Calculated properties

| crystal | space group | system | theory | remark | result | expt. |
|---|---|---|---|---|---|---|
| Mn3Ga4 | R-3m | (10-11) surface, 3.5 Å film | r2SCAN meta-GGA | - | nearest-neighbor distance averaged over all atoms 2.561 Å; distance between the top and bottom atomic planes of the slab 2.735 Å; shortest interatomic distance d_min 2.525 Å | - |
| Cu4O3 (copper oxide) | I41/amd, tetragonal | germanium substituting for oxygen (Ge_O) (site 2 of 2), dopant: Ge, 8.33% | GGA-PBEsol | doubtful: the cells may be in different spin or electronic states, so their differences needn't come from the stated change | density of states N(E) averaged over approximately E_F ± 0.4 eV 0.419 states/eV per atom; spin polarization P close to the Fermi level 1.87 %; total spin moment m_s of the cell 0.841 μ_B; maximum local spin moment 0.262 μ_B | - |
| ZrSnTe4 (zirconium tin telluride) | Imma, orthorhombic | (110) face, 14.0 Å thick film | OFR2 | - | density of states N(E) averaged over approximately E_F ± 0.2 eV 0.292 states/eV per atom | - |
| intermetallic NbRuRhAl | P4mm, tetragonal | - | rVV10 | doubtful: it includes the strain energy of another functional's geometry | heat of formation -0.58 eV atom⁻¹ | - |
| ordered Hf0.75Zr0.25N | P-6m2, hexagonal | - | GGA-PBEsol | - | density of states N(E) averaged over approximately E_F ± 0.4 eV 0.244 states/eV per atom | - |
| ordered UNI0.5Cl0.5 | P4mm, tetragonal | - | optPBE-vdW | doubtful | density of states N(E) averaged over approximately E_F ± 0.4 eV 1.320 states/eV per atom; spin polarization P close to the Fermi level 95.42 % | - |
| TiS2 (titanium sulfide) | I41/amd, tetragonal | tellurium substituting for titanium (Te_Ti), 1/8 substitution | GGA-PBEsol | - | substitution energy E_sub 4.24 eV | - |
| TiPd3Zn2 | P4/mmm | (101) surface, 11.0 Å film | AM05 | doubtful: it includes the strain energy of another functional's geometry | E_surf 2.08 J/m² | - |
| intermetallic Ag7Al | P-1, triclinic | neutral silver self-interstitial (Ag_i), 24-atom simulation cell, Ag-rich chemical potentials | r2SCAN+D3(BJ) | - | E_f 2.37 eV | - |
| PtSeO4 | Cmcm | - | PBE0-1/3 | - | calculated bandgap energy 3.17 eV | - |
| Mn | P63/mmc | Ni substituting for Mn (site 1 of 2), 4.17% Ni | r2SCAN meta-GGA | doubtful: the average over energy may be far from the value at the Fermi level itself, and can even change the other way | density of states N(E) averaged over approximately E_F ± 0.4 eV 1.269 states/eV per atom | - |
| Y2In4O9 (yttrium indium oxide) | Cm, monoclinic | - | r2SCAN meta-GGA | - | Y–neighbour distance averaged over the 6 closest atoms 2.306 Å; In–neighbour distance averaged over the 6 closest atoms 2.233 Å | - |
| La3Sc3As2S | Cm, monoclinic | - | GGA-PBEsol | doubtful: the cells may differ in a second way, such as a distortion that only some of them made, so their differences needn't come from the stated change | bulk modulus 61 GPa | - |
| perovskite InCrO3 | - | - | HSE06 hybrid DFT | not the ground state | lattice parameter along the a axis 5.351 Å; length of lattice vector b 7.569 Å; c lattice constant 5.155 Å; mass per unit volume 6.834 g/cm³; nearest-neighbor distance averaged over all atoms 2.013 Å; shortest interatomic distance d_min 1.968 Å | a = 5.354, b = 7.548, c = 5.16 Å (1.5 K, neutron powder diffraction, on the paper's own axes) |
| hexagonal Ta2N | P-31m, trigonal | (10-11) face, 6.7 Å thick film | vdW-DF-cx | - | density of states N(E) averaged over approximately E_F ± 0.2 eV 0.698 states/eV per atom | - |
| La2AlSi (lanthanum aluminum silicide) | P21/m, monoclinic | (110) face, 10.0 Å thick film | r2SCAN+SOC | - | calculated bandgap energy 0.00 eV | - |